Simulation summary

PBEsol gives a (100)-oriented MgSc2Ga2 surface [P4/mbm] (t_film = 3.6 Å) a work function φ of 3.49 eV.

LDA predicts that the (100) surface of D022 TiAl3 [I4/mmm] (3.8 Å film) has an electronic density of states near the Fermi level (within about 0.2 eV) of 1.090 states/eV per atom.

HSE06 predicts that an isolated sheet of LiBiCl4 [C2/m] (layer count 1) has a computed E_gap of 3.84 eV.

SevenNet-0 (machine-learned potential) predicts that NaAs [P212121] has an E_f of -0.39 eV per atom. When it is measured, the formation enthalpy is -96.2 kJ/mol (single crystal, 298.15 K).

PET-OMat-S (machine-learned potential) gives an isolated sheet of TaTe2 [P63/mmc] (layer count 1) (remark: doubtful: it includes the strain energy of another functional's geometry) an E_f of -0.34 eV per atom.

PBEsol predicts that a (100)-oriented ordered PbS0.5Se0.5 surface [Pmn21] (t_film = 8.6 Å) has a mean NN distance of 2.781 Å, a film thickness measured between the outermost atomic centers of 6.433 Å and a closest atom–atom distance of 2.726 Å.

PBE predicts that Ta12GaGe3 [Fm-3] has a mass density of 14.67 g/cc, a mean NN distance of 2.667 Å, a unit cell dimension a of 10.36 Å, an average distance from Ge to its 12 nearest neighbors of 2.893 Å and an average distance from Ga to its 12 nearest neighbors of 2.909 Å.

PBE gives a (11-20)-oriented ordered ZnSe0.2Te0.8 surface [R3m] (t_film = 6.4 Å) an ionization potential of 5.33 eV.

PBE+D3(BJ) predicts that an isolated sheet of MoSSe [P63mc] (3L) (remark: doubtful: the gap is so narrow that the bands may be inverted) has a CBM effective mass of 0.70 m₀.

PBE gives ordered W0.75Mo0.25Si2 [Immm] an average volume per atom of 13.7 Å³ per atom.

HSE06@PBE gives stishovite (SiO2) a computed minimum direct energy gap of 7.170 eV. When SiO2 (P42/mnm) is measured, the optical gap is 8.75 eV (single crystal, 290 K, optical absorption threshold).

PBE predicts that a (001)-oriented ordered RuGe0.5Si0.5 surface [P21] (t_film = 14.5 Å) has a work function φ of 4.53 eV.

r²SCAN predicts that neutral In_{P} in CuPt-ordered InP0.5As0.5 [R3m] (28 atoms/cell) (remark: doubtful: the moment doesn't fit the electron count, so bands are partly filled on this k-mesh) has a total magnetic moment per cell of 1.254 μB and a maximum site-projected spin moment of 0.187 μB.

LDA gives neutral Va_{Cu} (next to 2 Cu and 6 Ru) in Ru3Cu3Al2 [R-3m] (32 atoms/cell) an electronic density of states near the Fermi level (within about 0.4 eV) of 0.729 states/eV per atom.

r2SCAN+D3(BJ)-ATM predicts that the (10-10) surface of NaBaP [P-62m] (13.6 Å film) has a specific surface energy of 0.74 J/m².

PBE gives a (110)-oriented MgLuYAl surface [F-43m] (t_film = 7.6 Å) a work function φ of 3.83 eV.

PBE predicts that WN [P63mc] has an electronic density of states near the Fermi level (within about 0.4 eV) of 0.660 states/eV per atom.

PBEsol predicts that the (11-20) surface of ZnSiN2 [R3m] (7.6 Å film) has an ionization potential of 5.56 eV.

GW (G0W0@PBEsol) gives Sr2HfGeO6 [Fm-3m] a computed E_gap of 6.54 eV.

r2SCAN+D3(BJ) gives an isolated sheet of ordered GaSe0.25S0.75 [Cm] (layer count 1) (remark: doubtful) an EA of 3.56 eV.

rVV10 gives ordered Sn0.2Si0.1Ge0.7 [Cm] an electronic density of states near the Fermi level (within about 0.4 eV) of 0.062 states/eV per atom.

PBEsol predicts that a (11-20)-oriented Mg2Zn3S3Se2 surface [R3m] (t_film = 7.9 Å) has a mean NN distance of 2.345 Å, a film thickness measured between the outermost atomic centers of 6.806 Å and a closest atom–atom distance of 2.236 Å.

MS2 predicts that fluorite-type PtAl2 [Fm-3m] has an electronic density of states near the Fermi level (within about 0.2 eV) of 0.388 states/eV per atom and an average Fermi velocity of 10.06 10⁵ m/s.

PBEsol predicts that neutral C_{B} in MgBC [P-6m2] (pure-element reservoirs, 36-atom supercell) has an energy of formation of 2.29 eV.

PBEsol predicts that neutral Va_{Cl} in rock salt LiCl [Fm-3m] (54 atoms/cell) has a total magnetic moment per cell of 1.005 μB and a maximum site-projected spin moment of 0.018 μB.

vdW-DF-C09 predicts that In3GaSe4 [Cm] (under +1% of biaxial strain in the (10-10) plane) has a computed max. energy gap near EF of 0.246 eV and a computed gap between the highest occupied and lowest unoccupied levels of 0.246 eV.

HSE06@PBE predicts that an isolated sheet of 1T-SnSSe (2L) (remark: doubtful) has an ionization potential of 6.30 eV.

SCAN gives ordered GaSb0.75As0.25 [P-43m] (remark: doubtful) an electronic density of states near the Fermi level (within about 0.4 eV) of 0.030 states/eV per atom.

LDA gives the (010) surface of NaSc2AgO4 [C2/m] (8.0 Å film) an EA of 2.56 eV.

PBEsol gives Al2InB3SbAs5 [Cm] an excess enthalpy over a mechanical mixture of Cm Al2InB3Sb6 and Cm Al2InB3As6 of -36.38 meV/atom.

HSE06+D3(BJ) gives In2Ga3N5 [C2] a computed E_gap of 1.79 eV. In experiments on In2Ga3N5 (alloy, P63mc), the band gap is 2.05 eV (film, optical transmission).

PBEsol predicts that Hf4Al2CN [P-3m1] has an average volume per atom of 15.8 Å³ per atom.